Simulation summary

1. ferroelectric lithium niobate (11-20) surface in #161, film 5.1 angstroms in thickness: optB86b-vdW electron affinity (EA) 3.20 eV; vs measured: LiNbO3 (R3c): electron affinity = 1.5 eV
2. wurtzite indium antimonide (11-20) surface, film 4.7 angstroms in thickness: DFT-LDA electron affinity (EA) 3.67 eV; vs measured: InSb (zincblende, F-43m): electron affinity = 4.59 eV (298 K)
3. B3AlP2As2 in Cm, (010) surface, 8.5 Å film: DFT-LDA electron affinity (EA) 4.87 eV
4. Ga2AlAs3 (11-20) surface in #156, film 8.1 angstroms in thickness: PBE+D4 electron affinity (EA) 3.83 eV
5. SnO in Pbcm, sheet, 2 layers: vdW-DF-cx electron affinity (EA) 2.96 eV; vs measured: SnO (P4/nmm): electron affinity = 3.8 eV (printed film about 4 nm thick, UPS)
6. Al2SeS in #156, sheet, 4-layer slab: PBEsol+D3(BJ) (remark: doubtful) electron affinity (EA) 4.24 eV
7. α-germanium selenide in #62, sheet, 2-layer slab: PW91 electron affinity (EA) 3.55 eV; vs measured: GeSe (Pnma): electron affinity = 4.27 eV (ionisation energy less the band gap)
8. indium monosulfide (InS) in #194, sheet, 3-layer slab: rev-vdW-DF2 electron affinity (EA) 5.09 eV
9. WMoS4 in #8, sheet, layer count 1: DFT-LDA electron affinity (EA) 4.13 eV
10. Sb2Te3 in R-3m, sheet, 2 layers: PW91 electron affinity (EA) 3.46 eV
11. zinc blende SiGe (110) surface, slab thickness 7.9 Å, H-passivated: WC electron affinity (EA) 3.41 eV
12. diamond cubic silicon (001) surface in #227, slab thickness 10.9 Å, H-passivated: DFT-LDA electron affinity (EA) 3.93 eV
13. half-Heusler ScPdSb (110) surface, film 4.4 angstroms in thickness: GGA-PBEsol electron affinity (EA) 3.55 eV
14. titanium orthosilicate (TiSiO4) in #65, (100) surface, film 9.5 angstroms in thickness: revTPSS electron affinity (EA) 6.75 eV
15. Ga2NAs (11-20) surface in #160, film 7.2 angstroms in thickness: PBE+D3(BJ) electron affinity (EA) 3.87 eV
16. Ga2Al2P3As (010) surface in #8, film 7.9 angstroms in thickness: r2SCAN meta-GGA electron affinity (EA) 4.14 eV